Simulation summary

Au2SnTe3 (Imm2) was studied in DFT (PBEsol), where its volume equals 31.9 Å³ per atom.
Within PET-OMAD-S (machine-learned potential), Hg₂K (No. 74) is found to have a volume of 30.0 Å³ per atom. Measurements on it find a volume of 30.55 Å³/atom (diffraction).
Within PET-OMat-S (machine-learned potential), Co₃Cu (No. 12) is found to have a volume of 11.1 Å³ per atom.
FeLiSSe (No. 156) was studied in PET-OMat-S (machine-learned potential), where its volume equals 21.0 Å³ per atom.
Al4As3Sb (Pmm2) was studied in PET-OMAD-S (machine-learned potential), where its volume equals 24.3 Å³ per atom.
AgAl₃Cu₂ (No. 10) was studied in PET-OMAD-S (machine-learned potential), where its volume equals 14.2 Å³ per atom.
Within optB88-vdW, MnBi2Te4 (R-3m) is found to have a volume of 33.1 Å³ per atom. As measured, it has a volume of 31.69 Å³/atom (diffraction).
Cd2SiO4 (Fd-3m) was studied in BLYP, where its volume equals 12.7 Å³ per atom.
Cl₂P₂TiZr (No. 25) was studied in PBE+D3(BJ), where its volume equals 21.4 Å³ per atom.
Within DFT (PBEsol), Hg₂S₅SeTe₄Zn₈ (No. 160) (remark: doubtful: the k-mesh, or the interpolation on it, may be too coarse) is found to have a volume of 24.3 Å³ per atom.
Within DFT (PBEsol), As₄ScTh₃ (No. 221) is found to have a volume of 25.3 Å³ per atom.
Within SevenNet-l3i5+D3(BJ) (machine-learned potential), AlGa₃MgO₈Zn (No. 160) is found to have a volume of 10.3 Å³ per atom.